HSE06 hybrid DFT run on Y5RuIr4 in P4/mmm finished: calculated band gap = 0.00 eV
r2SCAN meta-GGA run on LaAu2AgAl2 in P-3m1 finished: a = 4.433 Å, cell parameter along the c axis = 7.240 Å
optB88-vdW run on Ga₃Pd₄La₂Si in C222, orthorhombic finished: density of states N(E) averaged over approximately EF ± 0.4 eV = 0.599 states/eV per atom
AM05 run on inverse Heusler CoMn₂Ge in F4̄3m, cubic (remark: doubtful) finished: density of states N(E) averaged over approximately EF ± 0.4 eV = 0.816 states/eV per atom, spin polarization near EF = 59.81 %, max. atomic spin moment ms = 2.665 μ_B
r2SCAN+rVV10 run on Sc₃C in R3̄m, rhombohedral, (112̄0) slab, 4.9 Å thick layer finished: density of states N(E) averaged over approximately EF ± 0.2 eV = 1.216 states/eV per atom
r2SCAN meta-GGA run on Al₂GaP₂Sb in I4̄m2, tetragonal, (100) slab, 10.0 Å thick layer finished: ionisation energy = 5.07 eV
r2SCAN meta-GGA run on AlSc₄Y₃N₈ in P2, monoclinic, neutral yttrium vacancy defect (site 2 of 3), 32-atom cell, μi = μi(pure element) finished: ΔEf = 8.55 eV
PBEsol+D3(BJ) run on Cd₃Mg₂S₂Se₃ in Cm, monoclinic (remark: doubtful: it includes the strain energy of another functional's geometry) finished: ΔHf = -0.84 eV per atom
PET-MAD-S 1.6 (machine-learned potential) run on SrCaLa2In4 in R-3m, Ag substituting for In (14-fold site), 1 in 16 finished: ΔE_sub = 0.56 eV
PET-OMat-S (machine-learned potential) run on phi-In₂Ag in I4/mcm, tetragonal finished: V/N = 23.4 A^3/atom [measured: volume = 22.17 Å³/atom (diffraction)]
r2SCAN meta-GGA run on Ti2HgBr4 in C2/m, (010) surface, 8.6 Å film finished: surface formation energy = 0.28 J/m^2
r2SCAN meta-GGA run on Ir3Co, (100) film, about 8 Å thick, with Rh for the outermost Co (remark: doubtful) finished: work function = 5.40 eV
BLYP run on OsRuP4 in P2/m finished: average electron effective mass = 0.83 m_e
MACE-MPA-0 (machine-learned potential) run on Sr₂NaO₆I in Fm3̄m, cubic finished: ΔHf = -1.95 eV per atom
HSE06+SOC run on Sr₆SeTe₅ in C2/m, monoclinic, substitutional chlorine on the tellurium site (site 1 of 3), sublattice concentration 1/15 (remark: doubtful: the cells may be in different spin or electronic states, so their differences needn't come from the stated change) finished: calculated maximum gap around the Fermi energy = 2.066 eV
DFT (PBEsol) run on PbFe₂SrBa₂O₉ in P3̄m1, trigonal finished: density of states N(E) averaged over approximately EF ± 0.4 eV = 0.291 states/eV per atom, spin polarization near EF = -29.16 %, max. atomic spin moment ms = 2.921 μ_B
HSE06 hybrid DFT run on PtGeTe in Pca2₁, orthorhombic, (010) slab, 12.6 Å thick layer finished: calculated smallest direct gap = 0.710 eV
MACE-MPA-0 (machine-learned potential) run on Fe2PtAl3 in P4/mmm, (110) surface, 8.2 Å film finished: surface formation energy = 1.52 J/m^2
N12 run on Hg3Zn2Te5 in R3m (remark: doubtful: it includes the strain energy of another functional's geometry) finished: ΔHf = -0.23 eV per atom
HSE06 hybrid DFT run on SnZnSc in Pnma, orthorhombic finished: calculated band gap = 0.00 eV
r2SCAN meta-GGA run on WNb₂TaP₄ in Pmm2, orthorhombic, substitutional titanium on the niobium site (site 2 of 2), sublattice concentration 1/8 finished: a = 3.295 Å, b lattice parameter = 3.317 Å, cell parameter along the c axis = 11.30 Å, mean dopant–neighbour distance over the 6 closest atoms = 2.499 Å, relative change in volume per atom = -0.283 %
optB88-vdW run on MoW in Cmme, orthorhombic, (010) slab, 4.5 Å thick layer (remark: doubtful: it includes the strain energy of another functional's geometry) finished: surface formation energy = 3.13 J/m^2
rev-vdW-DF2 run on Sn₂Te₃ in C2/m, monoclinic finished: V/N = 31.7 A^3/atom
r2SCAN meta-GGA run on L12 AgPt₃ (remark: doubtful) finished: Fermi velocity averaged over the Fermi surface = 4.140 10⁵ m/s